DFT results

Ba2ZnO3(001) surface (C2/c, no. 15), 18.7 Å film by HSE06@PBE => calculated VBM–CBM gap 3.95 eV
GeSiO4 (C2221), (110) surface, 15.2 Å film by PET-OMat-S (machine-learned potential) => E_surf 0.92 J/m2
AlVO4 (I-4m2), Pb substituting for Al, 1 in 5 by DFT-PBE => net spin magnetization integrated over the cell 0.966 μB, largest on-site spin moment 0.139 μB
CrFeO3 (R-3, no. 148) by DFT-PBEsol => largest on-site spin moment 3.684 μB
SnSi4GeC6 (Cm) by PET-OMAD-S (machine-learned potential) => vL (polycrystal) 9.114 km/s, transverse wave speed cT in a polycrystalline solid 5.549 km/s, elastic Debye temperature θD 809.3 K
In2GaAlN4 (I-4) by WC => calculated maximum bandgap in the neighbourhood of the Fermi energy 1.112 eV, calculated gap between the highest occupied and lowest unoccupied levels 1.112 eV
Bi2O2Se (I4/mmm), neutral O interstitial, 25-atom cell by DFT-PBE => greatest distance moved by any host atom 0.637 Å
NaCrSe2, (11-20) film, about 8 Å thick (on the ordered crystal's own axes), with Ag for the outermost Na by hybrid DFT (HSE06) => magnetic moment per atom 0.75 μ_B/atom
BiTaS4 (Cm, no. 8), neutral V(Bi), 36-atom cell, from the pure elements by optB88-vdW (remark: doubtful: it includes the strain energy of another functional's geometry) => E_f 1.73 eV
CdHgSe2 (P1, no. 1), neutral O(i), 24-atom cell, from the pure elements by DFT-PBEsol => E_f 0.16 eV
TaNbP2 (Cm) by PET-OMAD-S (machine-learned potential) => formation energy from the elements -1.07 eV atom⁻¹
Zn6SeTe5 (P1, no. 1) by DFT-PBE => calculated VBM–CBM gap 1.19 eV
W3MoSSe7 (P3m1, no. 156), Re(W) (site 3 of 3), 1 in 9 by PBE+D3(BJ) => calculated maximum bandgap in the neighbourhood of the Fermi energy 0.590 eV, calculated gap between the highest occupied and lowest unoccupied levels 0.000 eV
TiSi (Cmmm, no. 65), Ge(Si), 25% Ge by DFT-PBE => density of states N(E) averaged over approximately EF ± 0.4 eV 0.609 states/eV per atom
Mo2Pt3Au3 (P4mm, no. 99), Zn(Au) (next to 4 Au, 4 Mo and 4 Pt), 16.7% Zn by rev-vdW-DF2 => density of states N(E) averaged over approximately EF ± 0.4 eV 1.446 states/eV per atom
BiSb5Te9 (Cm, no. 8) by r2SCAN+D3(BJ) => average spacing between adjacent layers 10.35 Å
CdSnCl4, two-dimensional crystal by DFT-PBE => valence band maximum below the vacuum level 6.84 eV
SnSi3C4 (P-43m), N substituting for C, 1 in 16 by DFT (LDA) (remark: doubtful: it includes the strain energy of another functional's geometry) => substitution energy -1.12 eV
ScAuSi(11-20) surface (P-6m2, no. 187), 6.3 Å film by DFT-PBEsol => calculated VBM–CBM gap 0.00 eV
Sc2Ni2Sn(100) surface (P4/mbm, no. 127), 10.5 Å film by DFT (LDA) => workfunction 3.47 eV
Mg4Zn3O7 (C2/m) by r2SCAN+D3(BJ)-ATM => formation energy from the elements -2.40 eV atom⁻¹
RhCuAl4 (I422, no. 97) by DFT-PBEsol => mean atomic volume 14.9 A^3/atom
GaAs (I-4m2), Si substituting for Ga, under -2% of biaxial strain in the (001) plane, 3.7% Si by DFT-PBE => lattice constant a 3.997 Å, unit-cell edge length c 5.886 Å, average nearest-neighbor distance at the 4-coordinate dopant site 2.423 Å, ΔV_atom/V_atom 0.308 %
portlandite (CaH2O2) by SevenNet-0+D3(BJ) (machine-learned potential) => mean atomic volume 10.6 A^3/atom [expt.: volume 10.96 Å³/atom (diffraction)]
NaBi (P4/mmm), Zr substituting for Na, 1 in 16 by DFT (r2SCAN) => density of states N(E) averaged over approximately EF ± 0.4 eV 0.344 states/eV per atom
perovskite BaZrS3 (Pnma, no. 62) by DFT (r2SCAN) => mean atomic volume 25.1 A^3/atom
TiTaSiGe (Pmm2, no. 25) by DFT-PBE => lattice constant a 2.970 Å, lattice parameter b 4.204 Å, unit-cell edge length c 5.156 Å
Mo4S3Se3Te2 (Pm, no. 6), neutral V(Mo) (site 1 of 4), 24-atom cell, from the pure elements by PBE+D3(BJ) => E_f 5.47 eV
RuAs4(010) surface (P21/c, no. 14), 10.2 Å film by DFT-PBE => E_surf 1.09 J/m2
InGa2Se3 (P3m1, no. 156), S(Se) (site 4 of 6), 1 in 18 by PBE+D3(BJ) => lattice constant a 3.847 Å, unit-cell edge length c 24.14 Å, average nearest-neighbor distance at the 3-coordinate dopant site 2.389 Å, ΔV_atom/V_atom -0.655 %
PbSnSTe (R3m), (11-20) surface, 4.3 Å film by hybrid DFT (HSE06) => electron affinity 3.24 eV
CdZnSSe (P3m1, no. 156), neutral Se(S), 36-atom cell by DFT-PBE => calculated maximum bandgap in the neighbourhood of the Fermi energy 0.613 eV, calculated gap between the highest occupied and lowest unoccupied levels 0.613 eV [expt.: Cd0.5Zn0.5S0.5Se0.5 (wurtzite, P63mc): band gap 2.43 eV (film, 300 K, optical transmission)]